With PBE, we obtain for PdIrSi₂ (space group #123) a density of states N(E) averaged over approximately E_F ± 0.2 eV of 0.690 states/eV per atom and a Fermi-surface average of v_F of 4.641 10⁵ m/s.
With PET-MAD-S 1.6 (machine-learned potential), we obtain for HfNbSi (space group P3m1) a minimum optical phonon frequency ω_min at the Γ point (imaginary modes negative) of 139.4 cm-1.
With vdW-DF-cx, we obtain for TiHf₂CN₂ (space group #156) (remark: doubtful: it includes the strain energy of another functional's geometry) an enthalpy of formation of -1.81 eV/atom.
Calculations on NiYSb (space group #216) (biaxially strained by +2.4% in the (001) plane) with PBEsol yield a minimum optical phonon frequency ω_min at the Γ point (imaginary modes negative) of 154.8 cm-1, an isotropic average of the lattice thermal conductivity tensor at room temperature of 7.378 W/m-K, a lattice thermal conductivity κ_⊥ (normal to c) at room temperature of 6.796 W/m-K, a lattice thermal conductivity κ_L along c at room temperature of 8.544 W/m-K and a direction-averaged lattice contribution to the thermal conductivity at room temperature with every element isotopically pure of 7.534 W/m-K. In the lab, unstrained NiYSb (F-43m) shows a thermal conductivity of 2.3 W/(m K) (300 K, lattice part).
Calculations on InB₃N₄ (space group #215) (biaxially strained by -0.75% in the (001) plane) with PBEsol yield a bulk modulus B_0 of 287 GPa.
Calculations on ordered Mo₀.₅W₀.₅N (space group #187) with r2SCAN yield a mean atomic volume of 10.2 Å³/atom.
Calculations on Al₂GaBN₄ (space group #121) with PBE yield a hole effective mass (harmonic mean over directions) of 0.609 mₑ.
Calculations on zinc-blende GaP (space group #216) ((001) in-plane biaxial strain of +2.4%, no out-of-plane cell relaxation) with PBE0@PBE yield a calculated direct gap E_g,dir of 2.936 eV. Measurements on unstrained GaP (F-43m) find a smallest direct gap of 2.78 eV (298 K, at zone centre).